BiPtSb in No. 198, (100)-oriented surface | RPBE | CO adsorption energy (RPBE): -0.54 eV | COOH adsorption energy (RPBE): 0.00 eV | DFT-RPBE adsorption energy of CO relative to that of COOH: -0.54 eV
TaTi15S32 in No. 166 | r2SCANh | magnetization M: 0.0 Bohr magnetons per atom
Ir2CaSi in No. 141 | r2SCAN meta-GGA (remark: the magnetic order is undecided) | maximum atomic magnetic moment μ_max: 0.22 μB | magnetization: 0.02 T | magnitude of the spin polarization at the Fermi level: 6 % | lowest energy among non-FM spin configurations, referenced to FM: -1 meV per magnetic atom
KCaAs in P4/nmm | r2SCAN+rVV10 | compression modulus: 25 GPa
ordered Mg0.25Hg0.5Cd0.25Se in No. 121 | G0W0@r2SCAN (with r2SCAN's spin-orbit coupling added) | smallest direct bandgap in single-shot GW (G₀W₀) with spin–orbit effects: 1.21 eV | theoretical G0W0+SOC direct–fundamental gap difference: 0.00 eV
PrRbB12 in No. 225, ion: H, by: interstitial, directions: 1 | a learned potential (on structures that it relaxed and DFT didn't) | Em (H_i, lowest-barrier path, MLIP): 0.62 eV
WZr15Ca16O48 in No. 2 | r2SCAN0 | cell volume per atom: 13 Å^3/atom
SrTa2O6 in Pnma | G0W0 with spin-orbit coupling | theoretical band gap: 5.3 eV; vs experiment: band gap = 4.4 eV (powder, diffuse-reflection absorption spectroscopy)
ordered CaGa0.5Al0.5 in No. 63 | r2SCAN meta-GGA | magnetization M: 0.0 Bohr magnetons per atom
KHS2O7 in P21/c | HSE06 hybrid DFT | theoretical band gap: 7.6 eV
GaLaBaO4 in No. 19 | HSE06 hybrid DFT | ΔEf: -2.8 eV/atom
Pt3TiSc2 in No. 71, (110)-oriented surface | r2SCAN meta-GGA | E_vac − EF: 3.8 eV